First-principles data

intermetallic MnCo$_{4}$Pd [P3m1]
functional: SCAN+rVV10
net spin moment: 1.8 μ_B/atom

Cs2H2SSe [P-1], P-1 order with 100% unlike pairs
functional: r2SCAN meta-GGA
bulk modulus: 11 GPa

intermetallic CuAgNi$_{2}$Al$_{2}$ [Amm2]
functional: r2SCAN+rVV10
formation enthalpy: -0.3 eV atom⁻¹

scandium iron cobalt carbide ScFe$_{2}$CoC [P4/mmm]
functional: r2SCAN+SOC
net spin moment: 1.0 μ_B/atom

Nb3Mn [P4/nmm]
functional: PBEsol+SOC
remark: not the ground state
net spin moment: 0.6 μ_B/atom

americium(III) bromide [P6$_{3}$/m]
functional: DFT (PBEsol)
elastic constant C$_{44}$: 25.52 GPa
maximum local spin moment: 5.941 μ_B
ν$_{H}$: 0.276
longitudinal sound velocity v$_{l}$ (polycrystalline): 2.736 km/s
transverse wave speed c$_{T}$ in a polycrystalline solid: 1.521 km/s
elastic-constant Debye temperature T$_{D}$: 165.3 K

Ag2HgBr2I2 [P1]
functional: DSH
computed minimum direct energy gap: 3.359 eV

C$_{32}$H$_{34}$N$_{2}$O$_{2}$S$_{2}$ [P$\bar{1}$], pressurized to 3 GPa
functional: rVV10
average volume per atom: 8 Å³/atom
expt.: C32H34N2O2S2 (P-1) at ambient pressure: volume 9.44 Å³/atom (173 K, diffraction)

C$_{11}$H$_{7}$N [P2$_{1}$], pressurized to 6 GPa
functional: HSE06+D3
average volume per atom: 8 Å³/atom
expt.: C11H7N (P21) at ambient pressure: volume 10.20 Å³/atom (100 K, diffraction)

Mo$_{3}$SSe$_{5}$ [Cm]
functional: PBEsol+DMFT
largest local d moment surviving at long times in the paramagnet: 0.078 μ_B
largest instantaneous d-shell moment m$_{inst}$: 1.754 μ_B

Hf$_{8}$SiC$_{3}$ [R$\bar{3}$m]
functional: SevenNet-l3i5 (machine-learned potential)
lowest optical phonon frequency at Γ (imaginary shown as negative): 78.99 cm⁻¹

Sn$_{3}$C$_{4}$Si$_{3}$ [Imm2]
functional: PET-OMAD-S (machine-learned potential)
average volume per atom: 15 Å³/atom